Calculated properties

CuInTe2 [I-42d], on the r2SCAN+rVV10 structure by HSE06 → calculated band gap 0.98 eV [experiment: band gap 0.97 eV (chalcopyrite, single crystal, 1.1e+17 carriers per cm³, 300 K, n-type, annealed in In, optical absorption)]
Li2GeO3 [Cmc21] by rev-vdW-DF2 → energy of formation -2.09 eV per atom
alpha-GeTe [R3m] by PBEsol → energy of formation -0.10 eV per atom [experiment: formation enthalpy -7.8 kcal/mol (298 K)]
smithsonite (ZnCO₃) [R3̄c] by vdW-DF-cx → volume 9.4 Å³ per atom [experiment: volume 9.39 Å³/atom (diffraction)]
Ag₂WO₄ [Pnn2] by revPBE (remark: the highest of several in any direction) → LO phonon at Γ 858 cm⁻¹
ErFeO₃ orthoferrite by RPBE (remark: of the electrons alone, at long wavelengths) → refractive index 3.17, birefringence 0.172
cubic BAs by r2SCANh (remark: of the electrons alone, at long wavelengths) → refractive index 2.99, birefringence 0.000 [experiment: refractive index 3.29 (zincblende, 298 K)]
K₃NaSn₃Se₈ [P4/nbm], structure from r2SCAN with the rVV10 vdW correction by TASK → calculated least direct gap 2.41 eV